compound & symmetry & functional & result & experimental value \\
\hline
triclinic C26H38N4NiO4 & P-1 & r²SCAN+rVV10 & Ni atomic magnetic moment μ(Ni) 1.60 μ_B & - \\
trigonal NpPdBaO6 & P-31c & r2SCAN meta-GGA & separation of the two highest valence bands in the VBM spin channel 0.00 eV; energy distance to the opposite-spin VBM 0.11 eV & - \\
tetragonal SmB2C2 & P4/mbm & r2SCAN meta-GGA & density of states at the Fermi energy 0.18 per eV per atom & - \\
monoclinic C13H11N3O2 & Cc & r²SCAN+rVV10 shifted to the HSE06 gap & refractive index at 589 nm at 28° to the c axis 1.58; refractive index along the b axis at 589 nm 3.15; refractive index at 589 nm in a direction 21° from the a axis 3.72 & - \\
VFeIrPt & Pmmm & r2SCAN meta-GGA & number of electrons in occupied 3d states per V atom 3.8; V 3d-band center vs. EF (occupied states) -2.39 eV; number of electrons in occupied 3d states per Fe atom 6.5; Fe 3d-band center vs. EF (occupied states) -3.39 eV; number of electrons in occupied 5d states per Ir atom 8.1; Ir 5d-band center vs. EF (occupied states) -3.32 eV & - \\
orthorhombic RbN2H6Cl & Ibam & r²SCAN+rVV10 & me* (DOS) 0.43 m0; effective density of states in the conduction band at 300 K 7e+18 cm^-3; energy offset of the second conduction band from the first 1.00 eV; hole eff. mass 3.4 m0; DOS effective mass m*_DOS (holes) 3.4 m0; Nv at 300 K 1.6e+20 cm^-3 & - \\
orthorhombic Rh2Ru3V3 & Pmmm & r2SCAN meta-GGA & Rh atomic magnetic moment μ(Rh) -0.03 μ_B & - \\
hexagonal Sn3La10P3 & P-62m & r2SCAN meta-GGA & number of electrons in occupied 5d states per La atom 2.1; La 5d-band center vs. EF (occupied states) -1.68 eV; number of electrons in occupied 4f states per La atom 0.1; La 4f-band center vs. EF (occupied states) -1.43 eV; number of electrons in occupied 5s states per Sn atom 1.3; Sn 5s-band center vs. EF (occupied states) -7.12 eV & - \\
smirnite (Bi2O5Te) & - & HSE06 hybrid DFT & calculated minimum direct band gap 3.14 eV; calculated band-gap energy (incl. SOC) 3.07 eV; calculated direct band gap with SOC 3.07 eV & band gap 3.21 eV \\
hexagonal Ga6Pt4Sr & P-6m2 & r2SCAN meta-GGA & lightness in the CIE L*a*b* color space 85; color coordinate a* 0.00; yellowness (b*) 11; CIELAB chroma C* 11 & - \\
monoclinic C10H21ClN2O & P2_1 & r²SCAN+rVV10 & closest H–N contact distance 1.02 Å; closest C–H contact distance 1.08 Å; closest C–O contact distance 1.26 Å; closest C–N contact distance 1.33 Å; closest H–Cl contact distance 2.03 Å & - \\
monoclinic C13H13NOS & P2_1 & r²SCAN+rVV10 & Vzz(O) -12.9 ×10²¹ V/m²; ηQ(O) 0.38; magnitude of the O quadrupole coupling constant 7.97 MHz; highest NQR transition frequency for O 2.33 MHz; Vzz(N) -7.82 ×10²¹ V/m²; ηQ(N) 0.03 & - \\
Sc3Ir & Pnma & r2SCAN meta-GGA & ΔHf -0.66 eV/atom & - \\
C36H16N4O2 & P-1 & r²SCAN with spin–orbit coupling & VB spin splitting 0.00 meV; linear-in-k valence-band spin-splitting parameter 0.00 eV Å; conduction band spin-splitting energy 0.00 meV; spin-splitting coefficient α for conduction electrons 0.00 eV Å & - \\
Sn2OBrF & Cmme & HSE06 hybrid DFT & calculated minimum direct band gap 2.67 eV; calculated band-gap energy (incl. SOC) 2.38 eV; calculated direct band gap with SOC 2.65 eV & - \\
orthorhombic In6Mg5Ca & Immm & r2SCAN meta-GGA & ωp 6.92 eV; RMS Fermi velocity 10.6 ×10⁵ m/s; figure of merit ρ0λ 11.5 ×10⁻¹⁶ Ω m²; plasma frequency along the direction where it is lowest 6.62 eV; maximum Drude plasma frequency 7.16 eV; figure of merit ρλ along the optimal transport axis 10.9 ×10⁻¹⁶ Ω m² & - \\